First-principles data

compound, space group, system, functional, remark, result, expt.
η2-CuAl, -, -, DFT (r2SCAN), -, density of states within about 0.2 eV of the Fermi level 0.193 states/eV per atom, -
Sn2ZrCa3O9, Cmmm, -, DFT (PBE), -, formation energy -2.4 eV per atom, -
TlGaSeTe, Cm, -, r2SCAN+D3(BJ), doubtful: it relaxed to a cell whose proportions differ from the given one's by over 8%, volume 28 Å³ per atom, -
VNiSi, P-62m, -, PET-OMat-S (machine-learned potential), not the ground state, lowest optical phonon at the zone centre (negative if imaginary) 138.0 cm⁻¹, -
B-tantala, C2/c, -, DFT (r2SCAN), -, shortest distance from Ta to another atom 1.843 Å, -
RuNiAg2, P4/mmm, -, RPBE, -, formation energy 0.5 eV per atom, -
Nb3Ru2C2N3, Amm2, -, SevenNet-0 (machine-learned potential), -, lowest optical phonon at the zone centre (negative if imaginary) -339.2 cm⁻¹, -
SnPbBa2O6, P4/mmm, -, SevenNet-l3i5 (machine-learned potential), -, formation energy -1.9 eV per atom, -
palladium monosilicide (PdSi), P213, -, DFT (PBEsol), -, volume 14 Å³ per atom, PdSi (Pnma): volume = 14.65 Å³/atom (diffraction)
Cu5Ag3O4, C2, -, DFT (PBEsol), -, formation energy -0.3 eV per atom, -
MgCdSn2P4, I-4, "+3% biaxial strain in the (001) plane, other dimensions held", DFT (PBEsol), -, "hole mass (harmonic mean over directions) 0.143 m_e; energy relative to the unstrained cell 17.61 meV/atom; mean in-plane stress, positive in tension 3.618 GPa", -
NiGe, P63/mmc, -, DFT (PBEsol), -, density of states within about 0.2 eV of the Fermi level 0.479 states/eV per atom; mean Fermi velocity 7.034 10⁵ m/s; energy relative to the Pnma structure 40.67 meV/atom, -
Ni2Co2FeAl3, I4mm, "uniaxially strained by +1.6% along [100], zero transverse strain", DFT (PBE), -, density of states within about 0.2 eV of the Fermi level 0.473 states/eV per atom; spin polarisation near the Fermi level -12.16 %; largest spin moment on one atom 2.789 μB, -
Nb3CP2, R32, -, DFT (PBEsol), -, density of states within about 0.2 eV of the Fermi level 0.683 states/eV per atom; shear modulus (Hill average) 96.68 GPa; Young's modulus (Hill average) 252.3 GPa; elastic constant C11 294.9 GPa; elastic constant C12 158.9 GPa; elastic constant C13 160.7 GPa, -
TiZrS4, P-3m1, +1.2% isotropic strain within the (0001) plane, DFT (LDA), -, "energy relative to the unstrained cell 2.972 meV/atom; mean in-plane stress, positive in tension 2.069 GPa", -
GaIrCu2, Fm-3m, at 5 GPa, PET-OMAD-S (machine-learned potential), -, volume 12 Å³ per atom, -
β-MnO2, P42/mnm, -1.5% biaxial strain in the (001) plane, LDA+U, -, largest spin moment on one atom 2.464 μB, "unstrained MnO2 (rutile, P42/mnm): ordered moment = 2.34 μB (for Mn, neutron scattering)"
Cd3Nb2P4, P-43m, -, DFT (PBEsol), -, theoretical band gap 0.0 eV, -
Hf2SSe3, P-3m1, +1% isotropic strain within the (0001) plane, CHGNet 0.3.0+D3(BJ) (machine-learned potential), -, volume 23 Å³ per atom, -
GaInCu2S4, I-4, -, PET-OMat-S (machine-learned potential), -, volume 20 Å³ per atom, -
W2MoC2Si, Amm2, +6.75% shear strain between [001] and [010], DFT (LDA), -, density of states within about 0.2 eV of the Fermi level 0.426 states/eV per atom; energy relative to the unstrained cell 7.957 meV/atom; shear stress 3.591 GPa, -
SrMn3V4O12, Im-3, -, DFT (PBE), -, density of states within about 0.4 eV of the Fermi level 0.420 states/eV per atom; spin polarisation near the Fermi level 82.80 %; largest spin moment on one atom 3.952 μB, -
Be2TeS, P-4m2, -, AM05, -, volume 18 Å³ per atom, -
HgCdSSe, Pmm2, +1.2% isotropic strain within the (001) plane, DFT (r2SCAN), -, longest distance from S to its first shell of neighbours 2.592 Å; strain normal to the (001) plane -1.853 %, -